Calculated properties

Compound & Symmetry & Method & Remark & Result & experiment \\
\hline
tetragonal AgAu & P4/mmm, #123 & EAM (force field) & - & modulus of rigidity (Hill average) 34.50 GPa; Young's modulus (Voigt–Reuss–Hill average) 95.49 GPa; mixing energy relative to Ag and Au in the Fm$\bar{3}$m structure 1.003 meV per atom & - \\
tetragonal FeMnNi & I4mm, #107 & MEAM (force field) & not the ground state & modulus of rigidity (Hill average) 54.01 GPa; Young's modulus (Voigt–Reuss–Hill average) 145.8 GPa; elastic tensor component C$_{11}$ 263.8 GPa; elastic tensor component C$_{12}$ 83.84 GPa; elastic tensor component C$_{13}$ 136.6 GPa; elastic tensor component C$_{33}$ 211.0 GPa & FeMnNi (alloy, Fm-3m): shear modulus = 76.1 GPa (293 K) \\
trigonal Ge$_{2}$Si$_{3}$Sn & P3m1, #156 & DFT (PBEsol) & - & modulus of rigidity (Hill average) 47.70 GPa; Young's modulus (Voigt–Reuss–Hill average) 117.5 GPa; elastic tensor component C$_{11}$ 142.1 GPa; elastic tensor component C$_{12}$ 40.79 GPa; elastic tensor component C$_{13}$ 34.07 GPa & - \\
monoclinic Al$_{2}$GaInO$_{6}$ & Cm, #8 & MACE-MPA-0 (machine-learned potential) & - & modulus of rigidity (Hill average) 69.62 GPa; Young's modulus (Voigt–Reuss–Hill average) 181.2 GPa; Hill-averaged Poisson ratio 0.301; longitudinal acoustic velocity (polycrystalline average) 7.054 km/s; isotropic aggregate V$_{S}$ 3.760 km/s; elastic-constant Debye temperature T$_{D}$ 557.6 K & - \\